## WTiC in Pna21, +1.5% biaxial strain in the (001) plane
DFT-PBE results
longest center-to-vertex distance in the W coordination polyhedron: 2.143 Å
out-of-plane strain normal to (001): -1.087 %

## ZnHgS₂ in No. 156
PBE+D3(BJ) results
ΔHf: -0.49 eV per atom

## SnTa₂S₆ in No. 12
PBE+D3(BJ) results
mean distance d_avg of the 4 nearest atoms from the Sn site: 2.737 Å

## WZrCu₂O₆ in No. 148
mBJ results
calculated band gap: 0.45 eV

## FeMoB₂ in No. 26
DFT-PBE results
remark: doubtful: it includes the strain energy of another functional's geometry
ΔHf: -0.40 eV per atom

## In₅P₂As₃ in No. 160, under biaxial strain of -1.5% in the (11-20) plane
PET-OMAD-S (machine-learned potential) results
strain energy per atom: 4.248 meV per atom
average in-plane normal stress (+ tensile, − compressive): -1.673 GPa

## WMoSSe3 in Cm
PET-OMat-S+D3(BJ) (machine-learned potential) results
remark: without LO-TO splitting
top zone-centre optical mode: 419 cm^-1

## PtRh in No. 166, +3.38% shear, axes [0001] and [11-20]
DFT-PBEsol results
density of electronic states g(E) within roughly 0.2 eV on either side of the Fermi level: 1.687 states/eV per atom
average Fermi velocity: 4.314 10⁵ m/s
strain energy per atom: 6.174 meV per atom
τ: 4.070 GPa

## SnSiC₂ in No. 122
PET-MAD-S 1.6 (machine-learned potential) results
second-order elastic constant C44: 180.7 GPa
Voigt-Reuss-Hill Poisson ratio ν_VRH: 0.201
theoretical Vickers hardness (Hv, empirical model): 19.95 GPa
aggregate compressional wave velocity VP: 8.034 km/s
S-wave velocity of the polycrystalline material: 4.914 km/s
Debye temperature (elastic): 687.7 K

## TaNO in C2/m, +3% biaxial strain in the (001) plane
DFT-PBEsol results
lattice constant a: 13.42 Å
b-axis lattice constant: 3.966 Å
unit-cell edge length c: 6.612 Å
ρ: 8.396 g cm⁻³
average nearest-neighbor distance: 1.962 Å
distance from tantalum to the closest atom in its first coordination shell: 1.908 Å
experimental value: TaNO (C2/m): a = 12.931, b = 3.874, c = 6.698 Å (powder X-ray diffraction, on the paper's own axes)

## AlHfCaSrO₆ in No. 216, under biaxial strain of -3% in the (001) plane
DFT-PBE results
ρ: 6.011 g cm⁻³
average nearest-neighbor distance: 2.046 Å
distance from oxygen to the closest atom in its first coordination shell: 1.823 Å
longest center-to-vertex distance in the O coordination polyhedron: 2.080 Å
out-of-plane strain normal to (001): 2.181 %

## Ge2Si in P3m1
DFT-PBE results
remark: doubtful: the k-points may have missed a band edge, or a crossing of bands
electron effective mass m*: 0.28 m0